Simulation summary

Calculations on CoVP2 (11-20) (P6_3/mmc) (6.6 Å film) with MACE-MPA-0 (machine-learned potential) yield a γ_surf of 1.79 J m-2.

With PBE, we obtain for a neutral Ta vacancy defect in ferroelectric LiTaO3 (R3c) (40-atom cell) a total magnetization of the cell of 5 μ_B and a maximum spin magnetic moment on a single atom of 0.847 μ_B.

With PBE, we obtain for a Sb dopant on a Ge site in GeSi2C2Sn (P3m1) (1 in 9) an average DOS within approximately ±0.4 eV of the Fermi level of 0.145 states/eV per atom.

With r2SCAN, we obtain for a sheet of Pb3SnO4 (Pm) (1 layer) (remark: doubtful) a conduction band minimum below the vacuum level of 2.54 eV.

Calculations on a sheet of HfPt2Se6 (C2/m) (1 layer) with HSE06@PBE yield a theoretical lowest direct bandgap of 1.601 eV.

With PBEsol, we obtain for a N dopant on an O site (next to 1 Ge and 2 Hf) in HfGeO4 (Cmmm) (12.5% N) a total magnetization of the cell of 1 μ_B and a maximum spin magnetic moment on a single atom of 0.736 μ_B.

Calculations on NbMoSe4 (P-6m2) with rSCAN yield an average DOS within approximately ±0.4 eV of the Fermi level of 0.391 states/eV per atom.

With r2SCAN, we obtain for a neutral Ge vacancy defect (site 2 of 5) in ordered Si0.5Ge0.5 (P1) (30-atom cell) (remark: doubtful: a label or description may not fit the structure that was computed) a total magnetization of the cell of 0.167 μ_B and a maximum spin magnetic moment on a single atom of 0.053 μ_B.

With SCAN, we obtain for SnF2 (001) (P4_12_12) (10.6 Å film) (remark: doubtful: it includes the strain energy of another functional's geometry) a γ_surf of 0.15 J m-2.

With r2SCAN, we obtain for a La dopant on an Y site in YSb (F-43m) (1 in 16) a cell length a of 6.960 Å, an average of the 4 shortest interatomic distances from the doping site of 3.145 Å and a relative change in volume per atom of 0.866 %.

Calculations on KTiZr2O6 (Amm2) with PBEsol yield a maximum spin magnetic moment on a single atom of 0.572 μ_B.

With r2SCAN, we obtain for Mg3SeTe2 (P6_3mc) a theoretical largest eigenvalue gap in the neighborhood of the Fermi level of 2.489 eV and a theoretical E_gap (HOMO-LUMO) of 2.489 eV.

With PET-OMAD-S (machine-learned potential), we obtain for MgZnAl8Hf2N12 (Cm) a G_H of 86.77 GPa, an E_Hill of 223.6 GPa and a maximum zone-centre phonon frequency ω_max of the modelled cell of 800.8 cm-1.

Calculations on cubic Y2O3 with HSE06@PBE yield a theoretical largest eigenvalue gap in the neighborhood of the Fermi level of 5.646 eV and a theoretical E_gap (HOMO-LUMO) of 5.646 eV. In the lab, it shows a band gap of 5.6 eV (cubic).

Calculations on Mn substituting for Sc (site 1 of 2) in Sc2PbSnO6 (R3) (1 in 6) with vdW-DF2 (remark: doubtful: it includes the strain energy of another functional's geometry) yield a substitution energy E_sub of 5.37 eV.

Calculations on a Cu dopant on a Mg site in B2 MgSc (1 in 16) with r2SCAN+SOC yield an average DOS within approximately ±0.4 eV of the Fermi level of 0.978 states/eV per atom.

Calculations on a neutral Al vacancy defect (site 1 of 6) in Al6P2AsSb3 (Pmm2) (24-atom cell) with r2SCAN yield an average outward displacement of the defect's nearest neighbors of 0.075 Å and a maximum displacement of a host atom from its unrelaxed position of 0.123 Å.

With LDA (VWN), we obtain for ordered In0.5Ga0.5 (110) (Pm-3m) (10.0 Å film) an average DOS within approximately ±0.2 eV of the Fermi level of 0.463 states/eV per atom.

Calculations on Ag3Zn (111) (Pm-3m) (6.9 Å film) with PBEsol yield an average DOS within approximately ±0.2 eV of the Fermi level of 0.326 states/eV per atom.

Calculations on Ba2CdAs2 (100) (Cmc2_1) (4.6 Å film) with r2SCAN yield a theoretical bandgap energy of 1.29 eV.

Calculations on a neutral Si self-interstitial in orthorhombic BaSi2 (Pnma) (24-atom cell, Ba-rich) with LAK (remark: doubtful: it includes the strain energy of another functional's geometry) yield an E_f of 3.08 eV.

With PBE, we obtain for ordered CdTe0.5Se0.5 (P-4m2) a B_0 of 40 GPa.

With PET-OMat-S (machine-learned potential), we obtain for TiCrO4 (Cmmm) (remark: without LO-TO splitting) a highest phonon wavenumber at q = 0 (without LO–TO splitting) of 743 cm-1.

Calculations on a neutral C vacancy in TiNbCN (P4/mmm) (32-atom cell, from the pure elements) with PBEsol (remark: doubtful) yield an E_f of 0.39 eV.

Calculations on the (100) surface of ZrO2 (P42/nmc) (7.2 Å film) with PBE (remark: doubtful: it includes the strain energy of another functional's geometry) yield a γ_surf of 0.89 J m-2. Experiment gives ZrO2 (tetragonal, P42/nmc) a mean surface energy of 0.9 J/m² (powder, nanostructure, surface enthalpy, nanocrystalline, area from XRD crystallite size, oxide melt solution calorimetry).

Calculations on the (010) surface of InI (Cmcm) (6.2 Å film) with PBEsol yield a conduction band minimum below the vacuum level of 2.72 eV.

With PBEsol, we obtain for Cd4MgZn3Te8 (I-4m2) a density of 5.588 g cm⁻³, a mean nearest-neighbour distance of 2.685 Å, a cell length a of 8.919 Å, a unit cell dimension c of 12.63 Å, a Zn–neighbour distance averaged over the 4 closest atoms of 2.651 Å and a Mg–neighbour distance averaged over the 4 closest atoms of 2.756 Å.

With HSE06@PBE, we obtain for MgCdZn2O4 (Amm2) a theoretical bandgap energy of 2.23 eV.

With PBE+D4, we obtain for LuOBiS2 (P4/nmm) a hole eff. mass (directional harmonic avg.) of 0.173 mₑ.

With PBE+D3(BJ), we obtain for Mg2SnGeO6 (Cm) (remark: doubtful: it includes the strain energy of another functional's geometry) an enthalpy of formation of -2.05 eV/atom.

Calculations on BiP (11-20) (R3m) (8.1 Å film) with SCAN (remark: doubtful: it includes the strain energy of another functional's geometry) yield a γ_surf of 0.41 J m-2.

Calculations on PdAsSe (P2_13) with PBEsol yield a mean atomic volume of 18.7 A^3/atom. Experiment gives it a volume of 18.87 Å³/atom (diffraction).